Formula; Symmetry; System; Method; Remark; Result; experimental value
HfMnMo; Imma; -; DFT-r2SCAN; -; ΔEf -0.1 eV atom⁻¹; -
Mg4ZnO5; C2/m; -; AFQMC on cohesion (with the RPA's size correction); -; "E_coh (AFQMC) 4.883 eV atom⁻¹; relative correlation contribution to the cohesive energy 32 %"; -
Sc3Ag4Al4; Immm; (110) surface; DFT-r2SCAN; -; E_surf 1.3 J/m2; -
AgAlSSe; Cc; -; DD-r2SCANH with spin-orbit coupling; -; bandgap difference (lowest direct − fundamental, DD-r2SCANH) 0.00 eV; -
Rb2Mg3H8; C2/m; -; DFT-r2SCAN; -; V/N 16 Å³/atom; -
diplatinum silicide(001); I4/mmm; -; DFT-r2SCAN; -; E_surf 1.5 J/m2; -
BeNa2Se2; Ibam; -; diffusion Monte Carlo on cohesion (with LDA's fixed nodes, against r2SCAN); -; cohesive energy correction ΔE_coh from diffusion quantum Monte Carlo -0.03 eV atom⁻¹; -
Mg3NiO4; Pm-3m; -; r2SCAN+U+rVV10; -; ΔEf -2.6 eV atom⁻¹; -
BrI2Si(011); Pnma; -; r2SCAN+rVV10; -; E_surf 0.1 J/m2; -
VH2; I4/mmm; -; DFT-r2SCAN; -; "density ρ 4.44 g/cc; signed distance to the hull of all other phases (positive above) -96 meV atom⁻¹; cohesive energy 3.40 eV atom⁻¹; electronic density of states at the Fermi level N(EF) 0.41 per eV per atom"; VH2 (Fm-3m): density 4.55 g/cm³, cohesive energy 3.42 eV per atom
V25O32; C2; -; DFT-r2SCAN; -; net spin moment 0.0 μB/atom; -
RbDy2CuSe4; Cmcm; -; DFT-r2SCAN; 4f levels left out; theoretical band gap 1.1 eV; -
Mo2O9RaTe; P21; -; DFT-r2SCAN; -; ΔEf -2.2 eV atom⁻¹; -
V5Si3N; P63/mcm; (0001) surface; DFT-r2SCAN; -; E_surf 2.5 J/m2; -
CrB-type strontium monosilicide; -; -; DFT-r2SCAN; -; bulk modulus 47 GPa; -
AlGa2Mn5(114); I4/mmm; -; DFT-r2SCAN; -; E_surf 1.4 J/m2; -
Al8Cr4Er; I4/mmm; -; DFT-r2SCAN; -; V/N 16 Å³/atom; -
C3Nb2Zr2; R-3m; -; DFT-r2SCAN; -; V/N 14 Å³/atom; -
Ti3VSe6; R-3; -; DFT-r2SCAN; -; r2SCAN saturation magnetization μ_0M_s 0.06 T; -
diopside (calcium magnesium metasilicate); -; -; DFT-r2SCAN; -; V/N 11 Å³/atom; volume 10.93 Å³/atom (10 K, diffraction)
Ba3SiO5; I4/mcm; -; r2SCAN, harmonic; -; "lowest Γ-point optical phonon frequency (r2SCAN, negative if imaginary) 43 cm-1; r2SCAN wavenumber of the highest optical mode at Γ excluding the non-analytical term 899 cm-1; softest cell-doubling zone-boundary phonon in r2SCAN (imaginary frequencies given as negative) 38 cm-1; largest-magnitude imaginary frequency in the r2SCAN phonon spectrum (shown as negative, 0 if none) 0 cm-1; max. phonon freq. (r2SCAN) 955 cm-1; mode-averaged phonon frequency ω_avg from the r2SCAN meta-GGA 307 cm-1"; -
CaH7Sc2; I4/mmm; -; the RPA on formation and cohesion (on r2SCAN's orbitals); -; "atomisation energy per atom within the random phase approximation (RPA) 3.16 eV atom⁻¹; RPA-calculated E_form -0.59 eV atom⁻¹"; -
As4SiSnZn2; I-4; -; DFT-r2SCAN; -; "shear modulus μ 41 GPa; tensile modulus 102 GPa"; -
Mg3V2O8; Cmce; -; DD-r2SCANH; -; theoretical band gap 6.3 eV; optical gap 3.85 eV (fundamental absorption boundary, optical absorption)